r²SCAN run on CdPdGd (space group P-62m) (remark: the magnetic order is undecided) finished: magnetization M = 2.50 μ_B/atom; vs observed: saturation moment per atom 2.433 μB (4.2 K, magnetization at 5 T)
r²SCAN run on Ni₄La₂GeSb₃ (201) (space group P-4m2), treated as non-magnetic finished: surface energy per unit area = 1.10 J/m^2
r²SCAN run on Ni13Zn3 (space group I4/mmm) finished: highest magnetic moment on any atom = 0.71 Bohr magnetons, Js = 0.47 T, absolute value of the spin polarization at EF = 55 %, magnetic energy difference ΔE = E_other − EFM (lowest-energy other order) = 58 meV per magnetic atom
Boltzmann equation in PET-MAD, on a structure that the potential relaxed and DFT didn't run on In₂GeSe (space group I-42d), temperature: 300 finished: average lattice thermal conductivity at room temperature from the Boltzmann transport equation with a machine-learned potential = 4.23 W/m·K, maximum directional lattice thermal conductivity κ_lat at room temperature (BTE with MLIP force constants) = 4.27 W/m·K, κL along the lowest-κ direction at room temperature (MLIP, BTE) = 4.16 W/m·K, anisotropy factor κ_lat(max)/κ_lat(min) at room temperature from the BTE with MLIP force constants = 1.03, direction-averaged LTC in the isotopically pure limit at room temperature (MLP-based phonon BTE) = 4.26 W/m·K, average fractional linewidth Γ/ω at room temperature from the phonon BTE with an ML potential = 2.10 %
r2SCAN+rVV10 run on thiospinel CuTi2S4 (space group Fd-3m) finished: highest magnetic moment on any atom = 0.30 Bohr magnetons, Js = 0.07 T, absolute value of the spin polarization at EF = 53 %, magnetic energy difference ΔE = E_other − EFM (lowest-energy other order) = 5 meV per magnetic atom
r²SCAN run on Mo₂VTi₂ (01-15) (space group R-3m) finished: surface energy per unit area = 2.38 J/m^2
the study of doping limits (r2SCAN, against HSE06's band edges) run on Bi6O8Se (space group R-3) finished: VBM-referenced Fermi energy at the hole-doping limit = 1.16 eV
r2SCAN+rVV10 run on Bi₂La₂Ca (space group P4/mbm) finished: bulk modulus B0 = 50 GPa
r²SCAN run on CuOsTi (space group P6₃/mmc) finished: calculated bandgap = 0.00 eV
a learned potential, on slabs that it relaxed and DFT didn't run on RbC₄O₃N₂H₄I (space group P2₁/c) finished: area-weighted surface energy of the Wulff shape (MLIP-relaxed slabs, no DFT relaxation) = 0.18 J/m^2, relative area of the predominant {hkl} family on the equilibrium crystal shape (ECS), from MLIP-optimized slabs without DFT reoptimization = 21 %, flatness of the Wulff polyhedron based on surface slabs relaxed only with a machine-learned force field = 1.52, elongation of the equilibrium crystal shape from slabs relaxed with a machine-learned potential rather than DFT = 1.22, sphericity of the equilibrium crystal shape from slabs relaxed with a machine-learning potential rather than DFT = 0.87
r²SCAN run on Pt₆PdSc (space group P4/mmm) finished: ρ_calc = 17.73 g/cc, energy above the lowest-energy combination of other phases = 5 meV per atom, cohesive energy Ec = 5.85 eV per atom, electronic DOS g(EF) = 1.03 per eV per atom
r2SCAN+rVV10 run on Sc4Sb3Te (space group P63/mmc) finished: ΔEf = -1.21 eV per atom
HSE06 run on ScIn(AsO4)2 (space group C2/m) finished: magnetization M = 0.00 μ_B/atom
r²SCAN run on PbZr₃C (130) (space group Cmcm) finished: workfunction = 3.75 eV
r²SCAN run on AlTi₃C₂ MAX phase, neutral Al monovacancy (VAl) finished: vacancy-induced change in total magnetic moment = 0.00 Bohr magnetons
r2SCAN+rVV10 run on La5Ge4 (space group Pnma), (100) surface finished: surface energy per unit area = 1.07 J/m^2
HSE06 run on CuCaSF (space group P4/nmm) finished: calculated minimum direct band gap = 2.91 eV
HSE06+D3 run on gamma-GeTe finished: magnetization M = 0.00 μ_B/atom
r²SCAN run on Ir₃Fe (111) (space group I4/mmm) finished: surface energy per unit area = 2.67 J/m^2
r²SCAN run on LiGd5 (space group Pmma) (remark: the magnetic order is undecided) finished: highest magnetic moment on any atom = 7.56 Bohr magnetons, Js = 0.00 T, absolute value of the spin polarization at EF = 0.00 %, magnetic energy difference ΔE = E_other − EFM (lowest-energy other order) = -3 meV per magnetic atom
r²SCAN run on Fe5Ga3Ge2 (space group Cmcm) finished: average vacancy-set energy = 0.79 eV
r2SCAN+rVV10 run on Sb₂S (space group P2₁/m) finished: magnetization M = 0.00 μ_B/atom
r²SCAN run on ordered Hf₀.₈Zr₀.₂N (space group R-3m) finished: bulk modulus B0 = 268 GPa
r2SCAN+rVV10 run on In₅CuSe₈ (space group P-42m) finished: ΔEf = -0.63 eV per atom